Task: estimate the DFT (PBEsol) result for Cd2MgZn3Te6 (P1).
Answer: ΔE$_{f}$ -0.46 eV per atom

Task: estimate the DFT (PBEsol) result for ordered CuAl$_{0.5}$Ga$_{1.5}$O$_{4}$ (No. 166).
Answer: ΔE$_{f}$ -1.69 eV per atom

In experiments on LiNb3O8 (P21/c) at ambient pressure, the band gap is 3.71 eV (powder, diffuse reflectance).
Task: estimate the HSE06 hybrid DFT result for LiNb$_{3}$O$_{8}$ (lithium triniobate) (No. 8) (at 4 GPa).
Answer: calculated smallest direct gap 3.986 eV

Task: estimate the PET-OMat-S (machine-learned potential) result for Nb$_{2}$TaN$_{3}$ (No. 190).
Answer: ΔE$_{f}$ -1.12 eV per atom

Task: estimate the DFT (PBEsol) result for V$_{2}$HfN (No. 129) (remark: without LO-TO splitting).
Answer: highest Γ-point phonon frequency 544 1/cm

Q: What does DFT (PBEsol) give for Cu$_{2}$TiSi (No. 216)?
A: The ΔE$_{f}$ is -0.23 eV per atom.

As measured, ScRbS2O8 (phase not stated) has a refractive index of 1.55 (single crystal, at 589 nm, greatest principal value).
Q: What does r2SCAN meta-GGA give for ScRbS$_{2}$O$_{8}$ (No. 164)?
A: The lowest zone-center optical phonon frequency (negative if imaginary) is -84.01 1/cm, the relative permittivity ε$_{r}$ (electronic contribution, averaged over directions) is 2.489, the zero-frequency electronic refractive index (directional average) is 1.578 and the birefringence (n$_{e}$ − n$_{o}$) is -0.044.

Task: estimate the r2SCAN meta-GGA result for Pb$_{2}$BeSSe$_{2}$ (No. 164).
Answer: average volume per atom 23.3 Å^3/atom